Formula; Symmetry; Case; Method; Volume [Å³/atom]; experiment
Ti₃CoPd₂Ge₃; Amm2; under biaxial strain of +1% in the (001) plane; r²SCAN; 15; -
C₄H₁₂Br₄FeP; F4̄3m; -; rVV10; 15; -
Fe₂CoB₂; Immm; under 15 GPa; SevenNet-0 (machine-learned potential); 8; -
W2SnSe4Te2; P3m1; -; rVV10; 25; -
PbNa₂GeO₄; I222; -; MACE-MPA-0 (machine-learned potential); 15; -
RuN₄; P1̄; -; GGA-PBEsol; 8; -
BaCu₂TiS₄; I222; under 4.5 GPa; HSE; 21; -
ilmenite CdSnO3; R-3; R-3 order with 25% unlike pairs; r²SCAN; 13; -
Ba₂ScFeO₆; Fm3̄m; -; SevenNet-l3i5 (machine-learned potential); 14; -
Al₂B₆N₅P₃; P3m1; uniaxially strained by -2% along [11̄00]; SevenNet-0 (machine-learned potential); 9; -
Ba₂Y₂Sn₂O; I4/mmm; -; MACE-MPA-0+D3(BJ) (machine-learned potential); 29; -
C₅H₁₀N₂NiO₈; P1̄; -; BEEF-vdW; 10; volume 9.37 Å³/atom (200 K, diffraction)
PtFePdNi; P2/m; -; r²SCAN; 14; -
CuIn₅; P4/mmm; -; vdW-DF3-opt1; 23; -
CdTe; R-3m; -; rev-vdW-DF2; 33; CdTe (F-43m): volume 34.01 Å³/atom (diffraction)
Y₂Cu₂Te; P6̄m2; -; HSE; 23; -